| formula | symmetry | system | theory | remark | result | lab value |
|---|---|---|---|---|---|---|
| CaZn2As2 | P-3m1 | at 2 GPa | PBEsol | - | cell length a 4.090 Å; cell parameter along the c axis 6.831 Å; density 5.382 g/cm^3; average nearest-neighbor distance ⟨dNN⟩ 2.576 Å; minimum first-shell distance around Ca 2.936 Å; maximum first-shell Ca–neighbour separation r_max 2.936 Å | CaZn2As2 (CaAl2Si2 type, P-3m1) at ambient pressure: a = 4.162, c = 7.01 Å (X-ray diffraction), density 5.06 g/cm³ (X-ray density, X-ray diffraction) |
| tetragonal LiBO2 | - | +1.5% biaxial strain in the (001) plane | PBEsol | - | elastic constant C33 212.4 GPa; elastic constant C44 159.1 GPa; strain energy 2.146 meV per atom; mean biaxial stress (tension positive) 3.283 GPa; Poisson's ratio (Voigt–Reuss–Hill average) 0.206; longitudinal sound velocity vl (polycrystalline) 10.33 km/s | - |
| BPSe4 | I-4 | - | LDA | - | elastic constant C13 34.09 GPa; elastic constant C33 55.89 GPa; elastic constant C44 38.07 GPa; Poisson's ratio (Voigt–Reuss–Hill average) 0.246; longitudinal sound velocity vl (polycrystalline) 3.695 km/s; polycrystalline transverse sound velocity 2.146 km/s | - |
| hexagonal close-packed Zr | - | - | LDA | - | N(E) within ~0.2 eV of EF 1.159 states/eV per atom; mean magnitude of the group velocity on the Fermi surface 3.355 10⁵ m/s | - |
| wurtzite MgS | P63mc | - | vdW-DF-cx | - | conduction-band effective mass 0.26 m0 | - |
| Hf2TiC3 (hafnium titanium carbide) | P-3m1 | - | r²SCAN | - | resistivity ρ at 300 K 14.2 μΩ-cm | - |
| face-centered cubic Rh | - | - | PBEsol | - | elastic constant C44 212.9 GPa; Poisson's ratio (Voigt–Reuss–Hill average) 0.254; longitudinal sound velocity vl (polycrystalline) 6.482 km/s; polycrystalline transverse sound velocity 3.724 km/s; Debye temperature from elastic constants 516.7 K | C44 184 GPa (single crystal), Poisson's ratio 0.26 (fcc, 293 K), longitudinal speed of sound 6190 m/s (fcc, 293 K), transverse speed of sound 3470 m/s, Debye temperature 480 K (low-temperature value) |
| LaLuV2O8 (lanthanum lutetium vanadium oxide) | I-4m2 | - | LDA | doubtful | hole eff. mass (directional harmonic avg.) 1.514 m0 | - |
| Ta-Ti-W compound TaTiW2 | P4/mmm | - | r²SCAN | - | volume per atom 16.4 Å³ per atom | - |
| Mg3Sb2 (magnesium antimonide) | P-3m1 | -1% uniaxial strain along [11-20] | PBEsol | - | lowest Γ-point phonon frequency excluding acoustic modes (imaginary reported as negative) 74.79 1/cm | - |
| ordered Sc0.5Al0.5N | P-4m2 | +2% biaxial strain in the (001) plane | PET-OMAD-S (machine-learned potential) | - | volume per atom 12.4 Å³ per atom | - |
| Ga2AlN3 (gallium aluminum nitride) | P3m1 | - | LDA | - | volume per atom 10.9 Å³ per atom | - |
| B20 CoSi | P213 | - | PBEsol | without LO-TO splitting | ω_max(Γ) 441 1/cm | highest zone-centre phonon 423.4 cm⁻¹ (B20 cubic, single crystal, 40 K, inelastic neutron scattering) |
| cubic SrF2 | - | -2.4% biaxial strain in the (001) plane, other dimensions held | LDA | - | lowest Γ-point phonon frequency excluding acoustic modes (imaginary reported as negative) 272.1 1/cm | - |
| B2 W0.5Mo0.5 | - | - | PBEsol | - | bulk modulus B0 304 GPa | - |
| VN (vanadium nitride) | P-62m | on the lattice of TaN | WC | doubtful | N(E) within ~0.2 eV of EF 0.414 states/eV per atom | - |
| LaRh3B2 (lanthanum rhodium boride) | P6/mmm | - | r²SCAN | - | formation energy from the elements -0.72 eV/atom | - |
| Pt-Cu compound Pt2Cu | P-3m1 | - | PBEsol | - | phonon-limited basal-plane resistivity at 300 K 5.940 μΩ-cm; phonon-induced electrical resistivity in the c direction at 300 K 7.169 μΩ-cm; electron-phonon mass enhancement parameter λ 0.283; mean free path le of conduction electrons at 300 K 10.89 nm | - |
| Cu-Pt compound CuPt | P4/mmm | - | PBE | doubtful: the cell and its end members may not have kept one structure | mixing energy relative to Pt and Cu in the Fm-3m structure -122.6 meV per atom | - |
| antiperovskite K3OI | - | at 4 GPa | PBEsol | - | conduction-band effective mass 0.31 m0 | - |
| Hf2TaC2N | P-3m1 | - | PBE | - | N(E) within ~0.2 eV of EF 0.251 states/eV per atom | - |
| Cu3Au-type InPt3 | - | - | PET-OMAD-S (machine-learned potential) | - | longitudinal sound velocity vl (polycrystalline) 3.944 km/s; polycrystalline transverse sound velocity 1.829 km/s; Debye temperature from elastic constants 243.9 K | Debye temperature 272 K (Cu3Au type, calorimetric, extrapolated to 0 K) |
| wurtzite ZnO | - | +1.2% biaxial strain in the (0001) plane | HSE06@PBE | - | theoretical VBM–CBM gap 2.59 eV | unstrained ZnO (P63mc): band gap 3.44 eV (0 K, direct) |
| zinc-blende GaAs | F-43m | - | PBEsol | - | G_Hill 43.01 GPa; Young's modulus (Voigt–Reuss–Hill average) 107.2 GPa; elastic constant C11 110.3 GPa; elastic constant C12 50.43 GPa; elastic constant C44 54.83 GPa | shear modulus 46.6 GPa, Young's modulus 120 GPa (zincblende), C11 119 GPa (cubic, 298 K), C12 53.8 GPa (cubic, single crystal), C44 59.4 GPa (zinc blende) |
| NiCu2Al | P2/m | - | PET-OMAD-S (machine-learned potential) | - | bulk modulus B0 150 GPa | - |
| CaC2-I | I4/mmm | at 15 GPa | PBEsol | - | volume per atom 12.9 Å³ per atom | CaC2 (P-1) at ambient pressure: volume 16.32 Å³/atom (diffraction) |
| zinc-blende AlP | F-43m | +1% uniaxial strain along [001] | PBEsol | - | conduction-band effective mass 0.32 m0 | - |
| AlB2-type LuB2 | - | - | PBEsol | - | N(E) within ~0.2 eV of EF 0.290 states/eV per atom; mean magnitude of the group velocity on the Fermi surface 6.879 10⁵ m/s; G_Hill 185.0 GPa; Young's modulus (Voigt–Reuss–Hill average) 417.8 GPa; elastic constant C11 451.4 GPa; elastic constant C12 49.43 GPa | - |
| cubic diamond (C) | - | -2% biaxial strain in the (001) plane | AIREBO (force field) | - | volume per atom 5.4 Å³ per atom | unstrained C (Fd-3m): volume 5.67 Å³/atom (diffraction) |
| fcc Sn | - | - | PBEsol | - | volume per atom 26.6 Å³ per atom | Sn (I41/amd): volume 27.06 Å³/atom (298 K, diffraction) |
| HfNbSi | P3m1 | on the lattice of HfMoSi | PBEsol | - | resistivity ρ at 300 K 27.4 μΩ-cm | - |
| InAlN2 | R3m | +1.6% biaxial strain in the (0001) plane | PBEsol | - | conduction-band effective mass 0.12 m0 | - |